DFT results

1. Ta2Cr3Fe [No. 194]: DFT (r2SCAN) maximum local moment m_max 2.34 Bohr magnetons, magnetization 0.00 T, Fermi-level spin polarization magnitude 0.0 %, energy by which FM order is favored over the best competing order -27 meV per magnetic atom
2. NiThSe3 [No. 62]: DFT (r2SCAN) maximum local moment m_max 1.24 Bohr magnetons, magnetization 0.00 T, energy by which FM order is favored over the best competing order -185 meV per magnetic atom
3. CrNbCl6 [No. 5]: r2SCAN+U+rVV10 (remark: the magnetic order is undecided) maximum local moment m_max 3.40 Bohr magnetons, magnetization 0.29 T, energy by which FM order is favored over the best competing order 0.0 meV per magnetic atom
4. MnGe [No. 194]: DFT (r2SCAN) maximum local moment m_max 3.32 Bohr magnetons, magnetization 1.10 T, Fermi-level spin polarization magnitude 25 %; vs observed: MnGe (B20 cubic, P213): ordered moment = 1.83 μB (for Mn, 10 K, neutron powder diffraction); MnGe (B20, P213): saturation moment per atom = 0.95 μB (in a saturating field, 5 K, approximate; field-induced technical saturation above about 13 T, helimagnet, magnetization curves)
5. Co3Si [P63/mmc]: DFT (r2SCAN) maximum local moment m_max 1.43 Bohr magnetons, magnetization 1.09 T, Fermi-level spin polarization magnitude 28 %, energy by which FM order is favored over the best competing order 15 meV per magnetic atom
6. LuThBi [No. 129]: r2SCAN+rVV10 (remark: the magnetic order is undecided) maximum local moment m_max 0.20 Bohr magnetons, magnetization 0.04 T, Fermi-level spin polarization magnitude 12 %, energy by which FM order is favored over the best competing order -0.3 meV per magnetic atom
7. MnGeO3 [No. 204]: DFT (r2SCAN) (remark: the magnetic order is undecided) maximum local moment m_max 4.54 Bohr magnetons, magnetization 0.60 T, energy by which FM order is favored over the best competing order -15 meV per magnetic atom; vs observed: MnGeO3 (orthopyroxene (enstatite type), Pbca): ordered moment = 4.27 μB (for Mn, 4.2 K, first Mn sublattice, neutron diffraction)
8. FeN2 [No. 58]: DFT (r2SCAN) maximum local moment m_max 1.83 Bohr magnetons, magnetization 0.91 T, Fermi-level spin polarization magnitude 35 %